DFT results

* ZnSrCl4 (space group I4_1/a): rev-vdW-DF2 cell volume per atom 25.2 Å³ per atom
* Mo2NiB2 (space group Immm): DFT-r2SCAN cell volume per atom 10.2 Å³ per atom; vs experiment: volume = 10.23 Å³/atom (diffraction)
* ScCsI3 (space group P6_3/mmc): r2SCAN+rVV10 cell volume per atom 39.9 Å³ per atom
* ScLuK2S4 (space group P2/c): DFT-HSE06 cell volume per atom 24.0 Å³ per atom
* MgPH (space group C2): r2SCAN+rVV10 cell volume per atom 17.1 Å³ per atom
* NaLaO2 (space group I41/amd): DFT-HSE06 cell volume per atom 16.4 Å³ per atom
* GeAs2Te4 (space group R-3m): optB86b-vdW cell volume per atom 27.9 Å³ per atom
* TaScO3F2 (space group Cc): DFT-r2SCAN cell volume per atom 12.4 Å³ per atom
* PbZn19Sn2S19 (space group P3m1): DFT-r2SCAN cell volume per atom 20.6 Å³ per atom
* TlHCl2 (space group I4/mcm): r2SCAN+rVV10 cell volume per atom 23.7 Å³ per atom
* Pb2InLi2 (space group I4/mmm): DFT-r2SCAN cell volume per atom 23.1 Å³ per atom
* Rb2Zn2AsP (space group P-6m2): DFT-r2SCAN cell volume per atom 27.2 Å³ per atom
* GaIr2Ge3 (space group P-4m2): DFT-r2SCAN cell volume per atom 17.2 Å³ per atom
* ZnLi2Sb (space group F-43m): r2SCAN+rVV10 cell volume per atom 18.5 Å³ per atom
* NiLi2P2 (space group I-4m2): DFT-r2SCAN cell volume per atom 13.4 Å³ per atom
* Li2PdH3 (space group Immm): DFT-r2SCAN cell volume per atom 9.1 Å³ per atom
* NiTa4Si (space group P4/nbm): DFT (LDA) cell volume per atom 15.2 Å³ per atom
* TiSe2O6 (space group P3): r2SCAN+rVV10 cell volume per atom 13.2 Å³ per atom; vs experiment: TiSe2O6 (P21/c): volume = 13.75 Å³/atom (diffraction)
* bismuth orthoarsenate (space group Cmcm): vdW-DF-cx cell volume per atom 14.5 Å³ per atom; vs experiment: BiAsO4 (P21/c): volume = 13.35 Å³/atom (diffraction)
* Au4Mg7Li5 (space group P-43m): DFT-r2SCAN cell volume per atom 17.2 Å³ per atom
* WTiLi2O6 (space group R3): DFT-r2SCAN cell volume per atom 10.5 Å³ per atom
* InCdPt (space group P4_2/mmc): DFT-r2SCAN cell volume per atom 21.8 Å³ per atom
* CsTiF5 (space group P4/m): DFT-r2SCAN cell volume per atom 19.3 Å³ per atom
* AlReZr2 (space group F-43m): DFT-r2SCAN cell volume per atom 17.9 Å³ per atom